First-principles data

HSE gives lanthanum gallium molybdenum oxide (La3Ga3Mo2O12) [P1] a theoretical minimum direct band gap of 1.54 eV and a bandgap calculated with spin–orbit coupling (SOC) of 1.30 eV.
r²SCAN+rVV10 gives TlSbO3 [Fd-3m] a ΔEf of -1.38 eV/atom.
LDA gives Zr7W2Ge2C8 [P63/mmc] a K0 of 231 GPa.
HSE predicts that AsTe3 [P1] has a theoretical minimum direct band gap of 0.51 eV and a bandgap calculated with spin–orbit coupling (SOC) of 0.37 eV.
r²SCAN predicts that MgTi4C3N2 [R-3m] has a shear modulus of 185 GPa and an E of 442 GPa.
HSE predicts that ordered W0.5Mo0.5S2 [Pmma] has a theoretical minimum direct band gap of 2.05 eV and a bandgap calculated with spin–orbit coupling (SOC) of 1.44 eV. Measurements on W0.5Mo0.5S2 (alloy, P63/mmc) find a smallest direct gap of 1.85 eV (photoluminescence) and a band gap of 1.4 eV (photoluminescence at ambient conditions).
HSE predicts that zinc-blende boron antimonide has a ΔEf of 0.30 eV/atom.
HSE predicts that As2O5 [P41212] has a theoretical bandgap of 3.69 eV.